Simulation summary

| compound | space group | system | functional | remark | result | experiment |
|---|---|---|---|---|---|---|
| KGdS2 | R-3m | - | PBEsol+SOC | - | maximum site-projected spin moment 6.735 μB; maximum magnitude of the site-projected orbital moment 0.031 μB | - |
| NaNpCO5 | Pmn21 | (100) surface, 7.3 Å film | PBEsol | - | maximum site-projected spin moment 1.663 μB | - |
| BaInVF6 | No. 156 | - | PBEsol+U | - | maximum site-projected spin moment 1.832 μB | - |
| KNdW2O8 | No. 12 | - | PBEsol | - | maximum site-projected spin moment 2.885 μB | - |
| wolframite NiWO4(010) | - | film 11.2 angstroms in thickness | HSE06 | not the ground state | maximum site-projected spin moment 1.752 μB | - |
| RbCrC2O6 | R-3 | - | PBEsol+SOC | - | maximum site-projected spin moment 2.802 μB; maximum magnitude of the site-projected orbital moment 0.036 μB | - |
| Li2CuO2 | No. 12 | - | MVS | - | maximum site-projected spin moment 0.557 μB | Li2CuO2 (orthorhombic Immm): ordered moment 0.963 μB (single crystal, for Cu, 2 K, single-crystal neutron diffraction) |
| MnBiS2Cl(010) | No. 62 | film 5.7 angstroms in thickness | LDA | not the ground state | maximum site-projected spin moment 4.469 μB | - |
| TaIrCo4 | No. 216 | - | HSE06 | - | maximum site-projected spin moment 2.163 μB | - |
| CuMnBiSe3 | No. 11 | - | r²SCAN | not the ground state | maximum site-projected spin moment 4.447 μB | - |
| TiV7O16 | No. 1 | - | WC | - | maximum site-projected spin moment 1.064 μB | - |
| Mg2CuTeO6 | No. 1 | - | mBJ | - | maximum site-projected spin moment 0.816 μB | - |
| Rb2VCl4Br2 | I4/mmm | - | HSE06 | - | maximum site-projected spin moment 1.053 μB | - |
| Li3CeBi2 | No. 12 | - | PBEsol | - | maximum site-projected spin moment 0.944 μB | - |
| Mn3Ni(100) | No. 139 | film 3.5 angstroms in thickness | HISS | - | maximum site-projected spin moment 4.287 μB | - |
| Nb2FeGa3 | P63/mmc | (10-10) surface, 8.7 Å film | r²SCAN | doubtful | maximum site-projected spin moment 2.115 μB | - |